Calculated properties

[r2SCAN] Pb2ZrTiO6 [I4mm]: volume = 13.6 Å³/atom
[LDA] Hf6Pd16Al7 [Fm-3m]: formation energy = -0.88 eV/atom
[r2SCAN] Al₉Fe₂Ba [P6/mmm]: bulk modulus = 79 GPa [experiment: bulk modulus 75 GPa (295 K, synchrotron powder XRD to 7 GPa)]
[r2SCAN] Co₂SrGeN [Cmcm]: volume = 14.7 Å³/atom
[r2SCAN+rVV10] LiNaSiB₃ [R3̄m]: formation energy = -0.17 eV/atom
[r2SCAN] copper zinc silicon selenide [I4̄]: density = 5.27 g/cm³, energy above competing phases = 0 meV/atom, cohesive energy = 3.50 eV/atom [experiment: Cu2ZnSiSe4 (orthorhombic, Pmn21): density 5.25 g/cm³ (calculated from lattice parameters)]
[r2SCAN+rVV10] AgCsTeSe₂ [C2/m]: bulk modulus = 24 GPa
[r2SCAN] Hg₂Ag₃Sc [P2₁/m], (0 1 0) surface: surface energy = 0.86 J/m2
[DD-RSH-CAM, as a correction to r2SCAN+rVV10] Cd₄AuAlB₄F₂₈ [P1̄], (0 0 1) surface: ionisation energy by DD-RSH-CAM = 15.01 eV, electron affinity by DD-RSH-CAM = 8.12 eV
[r2SCAN] Be₃Y [R3̄m]: formation energy = 0.00 eV/atom
[r2SCAN] NaLaTi2O6 [R3], (02-21) surface: surface energy = 1.07 J/m2
[HSE06] Be₂GeSi₇O₁₈ [P1], carriers: electrons: electron mass in HSE06, in the lightest direction = 0.55 mₑ, electron mass in HSE06, in the heaviest direction = 0.83 mₑ, assured density-of-states mass of the electrons in HSE06 = 0.61 mₑ, complexity factor of the electrons in HSE06 = 1, assured complexity factor of the electrons in HSE06 = 1, least vertical distance from the electrons' band to the next, near its edge, in HSE06 = 0.96 eV
[r2SCAN+rVV10] PtK₂P₂ [Cmcm]: formation energy = -0.63 eV/atom
[r2SCAN] Au₂V₂TiC₂ [R3̄m]: formation energy = -0.55 eV/atom
[r2SCAN] PdCd₇Hg₈O₁₆ [P2₁/c], (1 0 2̄) surface: surface energy = 0.50 J/m2
[r2SCAN] Pr2GaIrO6 [P21/c]: formation energy = -2.54 eV/atom